Crystal, Space group, expt., Functional, Result
MgGaCrS4, Imma, -, r2SCAN, E_f -1.1 eV atom⁻¹
Cs₅AuSn₄, "P2₁, no. 4", -, r2SCAN, E_f -0.4 eV atom⁻¹
CsFe3F10, P4/mmm, -, r²SCAN+U, calculated energy gap 3.9 eV
AcThTaO₆, "Cmc2₁, no. 36", -, r2SCAN, total magnetic moment per atom 0.0 μ_B/atom
VIr₃, "P6₃/mmc, no. 194", VIr3 (Pm-3m): volume 13.83 Å³/atom (diffraction), PBE, volume 14 Å^3/atom
NpRh₂Si₂, "I4/mmm, no. 139", -, r2SCAN, ρ_calc 9.97 g/cm³; decomposition energy ΔEd (compound minus competing phases) -105 meV atom⁻¹; cohesive energy Ec 5.96 eV atom⁻¹; electronic density of states at the Fermi level N(EF) 0.59 per eV per atom
Ba₂SbBSe₅, "Cm, no. 8", -, r²SCAN+rVV10, E_f -1.2 eV atom⁻¹
Au₄In₃Sn₅, "P2₁, no. 4", -, r2SCAN, volume 25 Å^3/atom